First-principles data

MgH2OCl2 in No. 62
functional: HSE06 hybrid DFT
lattice constant a: 8.902 Å
lattice constant b: 3.656 Å
lattice constant c: 11.50 Å
density: 2.010 g/cm³
mean distance to the nearest neighbour: 1.619 Å
shortest distance between two atoms: 0.971 Å
measured: a = 8.899, b = 3.634, c = 11.398 Å (powder, on the paper's own axes)

24R-silicon carbide, Ga atom occupying a Si lattice site (Ga(Si)) (site 3 of 8), 12.5% Ga substitution
functional: r2SCAN meta-GGA
lattice constant a: 3.088 Å
lattice constant c: 61.47 Å
mean distance from the doped site to its 4 nearest neighbours: 2.003 Å
change in volume per atom: 2.343 %

NiSeS in No. 198, Co atom occupying a Ni lattice site (Co(Ni)), 1 in every 8 substituted
functional: r2SCAN meta-GGA
lattice constant a: 5.748 Å
mean distance from the doped site to its 6 nearest neighbours: 2.360 Å
change in volume per atom: -0.825 %

Ga3AlP2As2 in No. 38, In atom occupying an Al lattice site (In(Al)), 1 in every 4 substituted
functional: r2SCAN meta-GGA
lattice constant a: 3.955 Å
lattice constant b: 7.900 Å
lattice constant c: 11.18 Å
mean distance from the doped site to its 4 nearest neighbours: 2.550 Å
change in volume per atom: 1.440 %

Zr2Ta2MoC5 in Imm2, Ge substituting for C (site 2 of 5), 1 in 15
functional: r2SCAN meta-GGA
lattice constant a: 3.241 Å
lattice constant b: 4.632 Å
lattice constant c: 16.15 Å
mean distance from the doped site to its 6 nearest neighbours: 2.524 Å
change in volume per atom: 4.166 %

BaIrNiZn in No. 160, Ga atom occupying a Zn lattice site (Ga(Zn)), 1 in every 8 substituted
functional: r2SCAN meta-GGA
lattice constant a: 4.278 Å
lattice constant c: 16.58 Å
mean distance from the doped site to its 6 nearest neighbours: 2.532 Å
change in volume per atom: 0.332 %

Hf2Sn2S5Se3 in No. 6
functional: r2SCAN+D3(BJ)
lattice constant a: 6.394 Å
lattice constant b: 3.696 Å
lattice constant c: 12.24 Å

Sr2Pd4Zn3In in No. 115
functional: r2SCAN meta-GGA
lattice constant a: 4.344 Å
lattice constant c: 10.84 Å

NbW3Mo2C3 in P3m1, Mn substituting for Nb, 1 in 4
functional: r2SCAN meta-GGA
lattice constant a: 3.050 Å
lattice constant c: 14.02 Å
mean distance from the doped site to its 3 nearest neighbours: 1.986 Å
change in volume per atom: -1.461 %

Cr3Mn3Te8 in No. 166
functional: r2SCAN meta-GGA
lattice constant a: 8.181 Å
lattice constant c: 20.03 Å

Zr3C2Sn in No. 194, Hf atom occupying a Zr lattice site (Hf(Zr)) (3-fold site), 1 in every 18 substituted
functional: r2SCAN meta-GGA
lattice constant a: 3.368 Å
lattice constant c: 20.02 Å
mean distance from the doped site to its 3 nearest neighbours: 2.238 Å
change in volume per atom: -0.223 %

Pt2B in No. 194, Ag atom occupying a Pt lattice site (Ag(Pt)), 1 in every 16 substituted
functional: r2SCAN meta-GGA
lattice constant a: 2.949 Å
lattice constant c: 10.30 Å
mean distance from the doped site to its 3 nearest neighbours: 2.447 Å
change in volume per atom: 1.078 %

VMoAs4 in No. 8, P atom occupying an As lattice site (P(As)) (next to 3 As, 2 Mo and 1 V), 1 in every 24 substituted
functional: r2SCAN meta-GGA
lattice constant a: 9.042 Å
lattice constant b: 3.319 Å
lattice constant c: 7.549 Å
mean distance from the doped site to its 6 nearest neighbours: 2.539 Å
change in volume per atom: -0.662 %

C15 LuRh2 in No. 227
functional: r2SCAN meta-GGA
lattice constant a: 7.415 Å
measured: a = 7.416 Å (diffraction)

Mg4RhPd2Au in No. 166
functional: r2SCAN meta-GGA
lattice constant a: 4.469 Å
lattice constant c: 21.92 Å

Cd6SSe2Te3 in P-4m2
functional: r2SCAN meta-GGA
lattice constant a: 4.468 Å
lattice constant c: 18.80 Å

MgZnSn2As4 in No. 82
functional: r2SCAN meta-GGA
lattice constant a: 5.971 Å
lattice constant c: 11.87 Å

EuAg5 in No. 191, K atom occupying a Eu lattice site (K(Eu)), 1 in every 6 substituted
functional: DFT (PBEsol)
lattice constant a: 5.567 Å
lattice constant c: 4.576 Å
mean distance from the doped site to its 18 nearest neighbours: 3.500 Å
change in volume per atom: 0.546 %

Pt7Cu in No. 225, Re atom occupying a Pt lattice site (Re(Pt)) (next to 12 Pt), 1 in every 28 substituted
functional: r2SCAN meta-GGA
lattice constant a: 7.797 Å
mean distance from the doped site to its 12 nearest neighbours: 2.716 Å
change in volume per atom: -0.334 %

HfSb in No. 198, Ti atom occupying a Hf lattice site (Ti(Hf)), 1 in every 16 substituted
functional: r2SCAN meta-GGA
lattice constant a: 5.599 Å
mean distance from the doped site to its 13 nearest neighbours: 3.185 Å
change in volume per atom: -0.605 %

Rb2InGaAs2O in P1
functional: HSE06 hybrid DFT
lattice constant a: 12.64 Å
lattice constant b: 4.178 Å
lattice constant c: 8.142 Å
density: 4.680 g/cm³
mean distance to the nearest neighbour: 2.458 Å
mean distance from Ga to its nearest neighbour: 1.855 Å

NbMo3S4Se4 in No. 187
functional: r2SCAN+D3(BJ)
lattice constant a: 3.272 Å
lattice constant c: 25.19 Å

Sn3Si5C6Ge2 in No. 160, N atom occupying a C lattice site (N(C)) (site 3 of 6), 16.7% N substitution
functional: r2SCAN+rVV10
lattice constant a: 3.256 Å
lattice constant c: 77.77 Å
mean distance from the doped site to its 4 nearest neighbours: 2.150 Å
change in volume per atom: -0.511 %

Mg3Ag2Ga9 in No. 71, Li atom occupying an Ag lattice site (Li(Ag)), 16.7% Li substitution
functional: r2SCAN meta-GGA
lattice constant a: 4.183 Å
lattice constant b: 9.775 Å
lattice constant c: 12.29 Å
mean distance from the doped site to its 11 nearest neighbours: 2.834 Å
change in volume per atom: -0.385 %

WHg2TlF6 in No. 71, Cl atom occupying a F lattice site (Cl(F)) (site 1 of 2), 1 in every 18 substituted
functional: r2SCAN meta-GGA
lattice constant a: 5.928 Å
lattice constant b: 7.537 Å
lattice constant c: 10.12 Å
mean distance from the doped site to its nearest neighbour: 2.316 Å
change in volume per atom: 4.019 %

SrAuAs in No. 194, Se atom occupying an As lattice site (Se(As)), 1 in every 8 substituted
functional: r2SCAN meta-GGA
lattice constant a: 4.530 Å
lattice constant c: 8.430 Å
mean distance from the doped site to its 3 nearest neighbours: 2.821 Å
change in volume per atom: 0.738 %

GaAl3P3Sb in No. 156
functional: r2SCAN meta-GGA
lattice constant a: 3.977 Å
lattice constant c: 13.15 Å

CsCaBr3 in Cmcm, Ba substituting for Cs, 1 in 6
functional: r2SCAN meta-GGA
lattice constant a: 4.368 Å
lattice constant b: 14.57 Å
lattice constant c: 11.13 Å
mean distance from the doped site to its 8 nearest neighbours: 3.467 Å
change in volume per atom: -2.149 %

Sr3FeN3 in No. 176, Ba atom occupying a Sr lattice site (Ba(Sr)), 1 in every 12 substituted
functional: r2SCAN meta-GGA
lattice constant a: 7.666 Å
lattice constant c: 5.306 Å
mean distance from the doped site to its 5 nearest neighbours: 2.802 Å
change in volume per atom: 1.697 %

CrCoGe in No. 194
functional: DFT (PBEsol)
lattice constant a: 4.046 Å
lattice constant c: 5.003 Å
measured: a = 4.092, c = 5.145 Å (300 K, diffraction)

PuRu2 in Fd-3m, Pd substituting for Ru, 1 in 16
functional: DFT (PBEsol)
lattice constant a: 7.405 Å
mean distance from the doped site to its 6 nearest neighbours: 2.651 Å
change in volume per atom: 0.406 %

FeAl2 in No. 123, Ru atom occupying a Fe lattice site (Ru(Fe)), 1 in every 8 substituted
functional: DFT (PBEsol)
lattice constant a: 4.159 Å
lattice constant c: 2.632 Å
mean distance from the doped site to its 10 nearest neighbours: 2.539 Å
change in volume per atom: 1.829 %